Simulation summary

Ba2Ti2Fe2As4O in I4/mmm, +2.4% biaxial strain in the (001) plane; GGA-PBE (remark: doubtful); lattice constant a 4.131 angstrom; length of lattice vector c 26.32 angstrom; density 5.898 g/cc; mean nearest-neighbour (NN) spacing 2.534 angstrom; d_min(O–first shell) 2.066 angstrom; d_max from O to its first coordination shell 2.066 angstrom; vs lab value: unstrained Ba2Ti2Fe2As4O (I4/mmm): a = 4.028, c = 27.344 Å (298 K, diffraction)